Simulation summary

We ran DFT (LDA) on the Tl3Cd2I7(010) surface (Pbam) (22.1 Å film) and found that its electron affinity χ is 4.1 eV.
When the (10-10) surface of Sc3Ru2NiSn3 (P-62m) (19.2 Å film) is calculated with TASK, the vacuum work function is 3.5 eV.
We ran DFT-HSE06 on the WRh2Cu(100) surface (I4/mmm) (9.6 Å film) and found that its calculated E_gap is 0.0 eV.
We ran DFT (LDA) on the (110) surface of Fe3PtNi2 (P4/mmm) (5.5 Å film) and found that its calculated E_gap is 0.0 eV.
We ran DFT-PBEsol on CsKRb2Ca4As4 (I4mm) and found that its Poisson's ratio (Voigt–Reuss–Hill average) is 0.294, its polycrystalline P-wave velocity is 3.383 km s⁻¹, its vt (polycrystal) is 1.827 km s⁻¹ and its θD from elastic constants is 187.1 K.
When Cd4ZnSeTe4 (R3m) is calculated with DFT-r2SCAN, the directionally averaged hole effective mass (harmonic mean) is 0.222 m_0.
We ran HSEsol on the PdAu6In2(010) surface (C2/m) (8.2 Å film) and found that its vacuum work function is 4.8 eV.
When the ZrZn2Sb(100) surface (I-4m2) (7.9 Å film) is calculated with PET-MAD-S 1.6 (machine-learned potential), the surface energy σ is 1.2 J m-2.
When the TaMoN(101) surface (P4/nmm) (8.6 Å film) is calculated with DFT-HSE06, the electronic density of states near the Fermi level (within about 0.2 eV) is 0.344 states/eV per atom.
We ran r2SCAN+SOC on Ta(Ca) (next to 6 Ge) in CaInGe (P6_3/mmc) (1 in 12) (remark: doubtful: it includes the strain energy of another functional's geometry) and found that its energy of substitution is 3.9 eV.
We ran DFT-PBEsol on the TaCoNi(100) surface (I4mm) (6.2 Å film) and found that its electronic density of states near the Fermi level (within about 0.2 eV) is 0.960 states/eV per atom, its spin polarization near the Fermi level is -14.52 % and its maximum site-projected spin moment is 0.744 μB.
We ran HISS on the YPd2Zn4(100) surface (P4_2/mnm) (11.0 Å film) (remark: doubtful: it includes the strain energy of another functional's geometry) and found that its surface energy σ is 1.5 J m-2.
We ran BEEF-vdW on neutral H(i) in La2IrPt3Ga4 (P-4m2) (30-atom cell, from the pure elements) (remark: doubtful: it includes the strain energy of another functional's geometry) and found that its formation energy is 0.3 eV.
We ran DFT-HSE06 on dihafnium sulfide (P-3m1) and found that its electronic density of states near the Fermi level (within about 0.4 eV) is 0.225 states/eV per atom.
We ran MACE-MPA-0 (machine-learned potential) on Mg(Bi) in Pd6ZnBi (P4/mmm) (1 in 4) and found that its energy of substitution is -0.7 eV.
We ran PBEsol+D3(BJ) on Ca4Mg3H14 (P-62m) and found that its calculated maximum bandgap in the neighbourhood of the Fermi energy is 2.847 eV and its calculated gap between the highest occupied and lowest unoccupied levels is 2.847 eV.
We ran DFT-PBEsol on Sc4As3Te (P6_3/mmc) and found that its stiffness matrix element C33 is 136.4 GPa, its stiffness matrix element C44 is 73.13 GPa and its Poisson's ratio (Voigt–Reuss–Hill average) is 0.238.
We ran PET-MAD-S 1.6 (machine-learned potential) on S(Te) (site 1 of 2) in Pb5HgTe6 (C2/m) (1 in 24) and found that its energy of substitution is -0.2 eV.
We ran DFT-HSE06 on the (100) surface of TiV5 (Cmmm) (4.3 Å film) (remark: doubtful: it includes the strain energy of another functional's geometry) and found that its surface energy σ is 2.3 J m-2.
We ran DFT-r2SCAN on the (10-10) surface of Nb3CN2 (P-62m) (4.4 Å film) and found that its average nearest-neighbor distance ⟨dNN⟩ is 2.115 Å, its distance between the top and bottom atomic planes of the slab is 2.783 Å and its min. internuclear distance is 2.073 Å.
We ran r2SCAN+D3(BJ) on SrCu2Se2 (P-3m1) and found that its E_f is -1.0 eV per atom.
We ran DFT-r2SCAN on Tl(Zn) (site 2 of 2) in monoclinic zinc diarsenide (12.5% Tl) and found that its calculated maximum bandgap in the neighbourhood of the Fermi energy is 0.359 eV and its calculated gap between the highest occupied and lowest unoccupied levels is 0.000 eV. In the lab, undoped ZnAs2 (monoclinic, P21/c) shows a band gap of 1.05 eV (exciton optical spectroscopy).
We ran DFT-r2SCAN on Ti(Zr) in Hf4ZrC4N (R3m) (1 in 4) and found that its electronic density of states near the Fermi level (within about 0.4 eV) is 0.147 states/eV per atom.
When double perovskite Ca2AlNbO6 is calculated with MACE-MPA-0 (machine-learned potential), the K0 is 169 GPa.
We ran DFT-r2SCAN on neutral v(Te) in Sc8As3Te3Se (R-3m) (30-atom cell) and found that its average displacement of first-nearest-neighbor atoms away from the defect site is -0.080 Å and its maximum host-atom displacement is 0.096 Å.
We ran DFT-HSE06 on the (100) surface of Sr2CdPAs (Cmc21) (8.7 Å film) and found that its electron affinity χ is 2.9 eV.
We ran DFT-HSE06 on the MgIn2(010) surface (Cm) (6.7 Å film) (remark: doubtful: it includes the strain energy of another functional's geometry) and found that its surface energy σ is 0.5 J m-2.
When Se(S) in 2H-niobium disulfide (1 in 16) is calculated with HISS (remark: doubtful: the cells may differ in a second way, such as a distortion that only some of them made, so their differences needn't come from the stated change), the electronic density of states near the Fermi level (within about 0.4 eV) is 0.413 states/eV per atom.
We ran DFT-r2SCAN on the MgPtAgGa(110) surface (F-43m) (8.9 Å film) and found that its surface energy σ is 0.9 J m-2.
When Cs substituting for Rb in RbCu2I3 (Pnma) (1 in 8) is calculated with DFT-r2SCAN, the energy of substitution is -0.1 eV.
When a neutral Ga-on-Tl antisite in LiTl2GaF6 (P-3m1) (30-atom cell, from the pure elements) is calculated with DFT-HSE06 (remark: doubtful: it includes the strain energy of another functional's geometry), the formation energy is 0.8 eV.
We ran DFT-r2SCAN on neutral v(Al) (site 1 of 3) in Ga5Al3P2As6 (Pm) (32-atom cell, from the pure elements) (remark: doubtful) and found that its formation energy is 4.3 eV.